{"formula": "hexagonal TaFeB", "sg": "P6̄2m", "xc": "r2SCAN", "volume [Å³ per atom]": 11.0}
{"formula": "Y2Te5", "sg": "Cmcm", "xc": "r²SCAN+D4", "volume [Å³ per atom]": 29.7}
{"formula": "monoclinic LaMoO₄", "sg": "C2/c", "xc": "r²SCANh", "volume [Å³ per atom]": 13.7}
{"formula": "orthorhombic Sr₃Mg₃Hg₈", "sg": "Immm", "xc": "r2SCAN", "volume [Å³ per atom]": 26.0}
{"formula": "HoAlO3", "sg": "Pnma", "xc": "r²SCAN+rVV10", "volume [Å³ per atom]": 10.0, "observed": "volume 10.17 Å³/atom (diffraction)"}
{"formula": "perovskite RbMnF₃", "xc": "r²SCAN+rVV10", "volume [Å³ per atom]": 14.9}
{"formula": "tetragonal Ti₃Pd₂", "sg": "I4/mmm", "case": "NM calculation", "xc": "r2SCAN", "volume [Å³ per atom]": 15.7}
{"formula": "calcium ferrite-type SrIn₂O₄", "xc": "r²SCANh", "volume [Å³ per atom]": 13.2, "observed": "volume 13.10 Å³/atom (diffraction)"}
{"formula": "tetragonal BaMn₂P₂", "sg": "I4/mmm", "xc": "r2SCAN", "volume [Å³ per atom]": 21.3, "observed": "volume 21.29 Å³/atom (diffraction)"}
{"formula": "Cu2ZnSiTe2S2", "sg": "C2", "xc": "r²SCAN+rVV10", "volume [Å³ per atom]": 21.8}
{"formula": "monoclinic Cu₃(OH)₂F₄", "sg": "P2₁/c", "xc": "r²SCAN+U+rVV10", "volume [Å³ per atom]": 9.8, "observed": "volume 10.08 Å³/atom (diffraction)"}
{"formula": "MoPd3", "sg": "Pmmn", "xc": "r2SCAN", "volume [Å³ per atom]": 14.8}
{"formula": "monoclinic Th₄OsBi₃", "sg": "P2/c", "xc": "r²SCAN+rVV10", "volume [Å³ per atom]": 32.2}
{"formula": "rhombohedral Mo₃Te₃Se", "sg": "R3̄", "xc": "r²SCAN+rVV10", "volume [Å³ per atom]": 24.8}
{"formula": "tetragonal TiPt₂Cu", "sg": "I4/mmm", "xc": "r2SCAN", "volume [Å³ per atom]": 14.2}
{"formula": "orthorhombic Sr₃Rh₈B₆", "sg": "Fmmm", "xc": "r2SCAN", "volume [Å³ per atom]": 14.0, "observed": "volume 13.92 Å³/atom (diffraction)"}
{"formula": "monoclinic K₂MnCr₂Se₆", "sg": "C2/m", "xc": "r2SCAN", "volume [Å³ per atom]": 25.0}
{"formula": "monoclinic Ag₂PbCdTe₃S", "sg": "Cm", "xc": "r²SCAN+rVV10", "volume [Å³ per atom]": 31.5}
{"formula": "Mg2SnGeP4", "sg": "I-4", "xc": "HSE06", "volume [Å³ per atom]": 23.5}
{"formula": "Sc4O", "sg": "Cmce", "xc": "PBEsol", "volume [Å³ per atom]": 18.7}
{"formula": "Ta3GeC", "sg": "Cmcm", "xc": "r2SCAN", "volume [Å³ per atom]": 14.5}
{"formula": "monoclinic KNbSe₃", "sg": "P2₁/c", "xc": "r²SCAN+rVV10", "volume [Å³ per atom]": 28.4}
{"formula": "Fe4Co", "sg": "I4/mmm", "xc": "r2SCAN", "volume [Å³ per atom]": 11.5}
{"formula": "orthorhombic ordered Sc₀.₂₅Al₀.₇₅N", "sg": "Amm2", "xc": "r2SCAN", "volume [Å³ per atom]": 11.4}
{"formula": "AgZn2GaS4", "sg": "I-42m", "xc": "r²SCAN+rVV10", "volume [Å³ per atom]": 20.2}
{"formula": "tetragonal ordered PbZr₀.₅Ti₀.₅O₃", "sg": "P4mm", "xc": "r2SCAN", "volume [Å³ per atom]": 13.8}
{"formula": "cristobalite-type PON", "sg": "I2₁2₁2₁", "xc": "r²SCAN+rVV10", "volume [Å³ per atom]": 12.1}
{"formula": "orthorhombic CsZnPO₄", "sg": "Pna2₁", "xc": "r2SCAN", "volume [Å³ per atom]": 16.8, "observed": "volume 16.83 Å³/atom (diffraction)"}
{"formula": "orthorhombic Sc₄C₂S", "sg": "Cmcm", "xc": "r2SCAN", "volume [Å³ per atom]": 15.5}
{"formula": "cubic AcBi", "sg": "Fm3̄m", "xc": "r2SCAN", "volume [Å³ per atom]": 41.1}
{"formula": "hexagonal KPd₂Pb", "sg": "P6₃/mmc", "xc": "r2SCAN", "volume [Å³ per atom]": 27.9}
{"formula": "huntite-type LaFe₃(BO₃)₄", "xc": "r²SCAN+U", "volume [Å³ per atom]": 10.3, "observed": "volume 10.09 Å³/atom (diffraction)"}